Calculated properties

PrBi2O4I (space group P4/mmm), +1% uniaxial strain along [100]; PBEsol; atomic volume 18.6 A^3/atom; vs expt.: unstrained PrBi2O4I (P4/mmm): volume = 18.94 Å³/atom (diffraction)
AlAs$_{3}$Ga$_{2}$ (space group P3m1); r2SCAN; atomic volume 22.8 A^3/atom
rock-salt YSe (space group Fm-3m), at 4 GPa; r2SCAN; atomic volume 22.9 A^3/atom; vs expt.: YSe (Fm-3m) at ambient pressure: volume = 23.76 Å³/atom (diffraction)
defect chalcopyrite Ga$_{2}$Te$_{4}$Zn; PBEsol; atomic volume 29.6 A^3/atom
CuH$_{3}$Pb (space group Pm$\bar{3}$m); PBE; atomic volume 10.8 A^3/atom
hexagonal Rb$_{3}$Sb (space group P6$_{3}$/mmc), +2.4% biaxial strain in the (0001) plane; CHGNet 0.3.0 (machine-learned potential); atomic volume 51.7 A^3/atom
SnCdS2 (space group P4mm), at 1.5 GPa; rev-vdW-DF2; atomic volume 22.9 A^3/atom
FePdSb$_{6}$ (space group C2/m); PBE; atomic volume 25.2 A^3/atom